compound & space group & system & functional & remark & result & lab value \\
\hline
ordered PbSe$_{0.2}$Te$_{0.8}$ (11-20) & R-3m, #166 & 4.5 Å thin film & HSEsol & - & ionization energy 5.09 eV & - \\
WMoSe$_{2}$Te$_{2}$ & P3m1, #156 & Ti dopant on a W site, 1/4 substitution & HSEsol & doubtful: the moment doesn't fit the electron count, so bands are partly filled on this k-mesh & calculated largest energy gap near the Fermi level 0.291 eV; calculated E$_{gap}$ (HOMO-LUMO) 0.000 eV; M$_{tot}$ per cell 1.5 Bohr magnetons; max. atomic spin moment m$_{s}$ 0.330 Bohr magnetons & - \\
ordered Ge$_{0.5}$Si$_{0.5}$O$_{2}$ (1 0 0) & Pmn2$_{1}$, #31 & 7.0 Å thin film & GGA-PBEsol & - & CBM depth below vacuum 5.90 eV & - \\
TiSiO$_{4}$ (1 0 0) & Cmmm, #65 & 6.2 Å thin film & GGA-PBEsol & - & surface energy per unit area 0.58 J/m^2 & - \\
cubic HgTe (1 1 0) & F-43m, #216 & 6.9 Å thin film & PET-MAD-S 1.6 (machine-learned potential) & - & surface energy per unit area 0.21 J/m^2 & - \\
GaSb (1 1 0) & - & 8.8 Å thin film & PW91 & - & ionization energy 4.45 eV & ionisation energy 4.76 eV (single crystal, (110) face, photoelectric threshold) \\
ordered GaSe$_{0.5}$S$_{0.5}$ & - & two-dimensional crystal & PBE+D4 & doubtful: it includes the strain energy of another functional's geometry & alloy formation energy referenced to the corresponding GaSe and GaS sheets 4.049 meV per atom & - \\
Li$_{3}$PS$_{2}$Se$_{2}$ & C2, #5 & neutral Li-site vacancy (site 1 of 2), periodic cell with 32 atoms & RPBE & - & M$_{tot}$ per cell 0.999 Bohr magnetons; max. atomic spin moment m$_{s}$ 0.238 Bohr magnetons & - \\
W$_{3}$Mo$_{2}$Ru & Amm2, #38 & - & MACE-MPA-0 (machine-learned potential) & - & average volume per atom 15.5 Å^3/atom & - \\
ordered KIn$_{0.5}$Al$_{0.5}$ & I-4m2, #119 & - & GGA-PBEsol & - & cell parameter a 5.454 Å; c-axis lattice parameter 7.709 Å; D$_{calc}$ 3.187 g/cm³; mean nearest-neighbour distance 3.339 Å; mean interatomic distance between potassium and its 8 nearest neighbouring atoms 3.339 Å & - \\
ordered InTe$_{0.25}$S$_{0.25}$Se$_{0.5}$ & Cm & - & PET-MAD-S 1.6+D3(BJ) (machine-learned potential) & - & B$_{0}$ 28 GPa & - \\
alpha-CuInSe$_{2}$ (1 1 0) & - & 10.2 Å thin film & GGA-PBEsol & - & calculated band gap 0.54 eV & bulk CuInSe2 (chalcopyrite, I-42d): band gap 1.04 eV (single crystal, 300 K, spectroscopic ellipsometry) \\